Formula  Space group  System  lab value  Method  Formation energy [eV/atom]
CaAg3Si2  P6/mmm  -  -  r2SCAN  -0.01
Li$_3$PaSe$_4$  I$\bar{4}$3m  -  -  r2SCAN+rVV10  -1.48
PbSnF8  Cmmm  -  -  r2SCAN  -2.33
La$_2$TiH$_2$O$_4$  Fmm2  -  -  r2SCANh  -2.74
BaZrF$_6$  Cmme  -  -  PBEsol  -3.87
Rb$_4$CuO$_2$Br$_2$  Ibam  -  -  r2SCAN+rVV10  -1.49
Fe$_2$BeSi$_2$  I4mm  -  -  r2SCAN  -0.26
LiTaNi$_2$Sb$_2$  R3m  -  -  r2SCAN  -0.46
LuMg$_2$TaO$_6$  Cm  -  -  HSE06  -3.02
Cs3SbS2F4  P3m1  -  -  r2SCAN+rVV10  -2.14
CdInAlTe4  Pc  -  -  r2SCAN  -0.55
Sn$_5$S$_2$I$_6$  C2/m  -  -  HSEsol  -0.51
HfPdAl  P6$_3$/mmc  -  -  r2SCAN  -0.69
1T-Ta$_2$CS$_2$  -  -  -  PBE  -0.95
NaVSe$_2$  R$\bar{3}$m  -  -  r2SCAN+rVV10  -1.15
CsZn2(BO3)Cl2  R32  -  -  r2SCAN+rVV10  -2.06
BaSrEr$_2$Se$_3$S$_2$  Cmc2$_1$  -  -  PBE  -2.02
ScS  P6$_3$/mmc  -  ScS (NaCl type, Fm-3m): formation enthalpy = -413 kJ/mol, or -2.14 eV/atom (298 K)  PBE  -1.91
PdIn  P2$_1$3  -  PdIn (Pm-3m): formation enthalpy = -122.8 kJ/mol (powder, 320 K, liquid-tin solution calorimetry)  r2SCAN  -0.57
EuZrF$_6$  Fm$\bar{3}$m  -  -  PBE  -3.79
NaAuSb  Pnma  -  -  PBE0  -0.36
NiGaF$_6$  P$\bar{1}$  -  -  r2SCAN+U  -2.35
K2CuSbSe4  C2  -  -  r2SCAN+rVV10  -0.68
Al3O2  R-3m  no spin  -  r2SCAN  -2.01
Au4Sn5  P63/mmc  -  -  r2SCAN  -0.10
Li$_{15}$Ga$_4$  R$\bar{3}$m  -  -  PBE  -0.19
BaPtTe$_2$  Cmcm  -  -  r2SCAN+rVV10  -1.05
PbTc$_2$O$_6$  P4/mmm  -  -  r2SCAN  -1.49
Ca$_3$SbP  Pm$\bar{3}$m  -  -  r2SCAN+rVV10  -1.17
Rb$_2$AgAs  Cmcm  -  -  r2SCAN+rVV10  -0.46
Cs$_4$ZnP$_2$  R$\bar{3}$m  -  -  PBE  -0.39
CaSn  Pm$\bar{3}$m  -  CaSn (Cmcm): formation enthalpy = -38 kcal/mol, or -0.824 eV/atom (298 K)  PBE  -0.58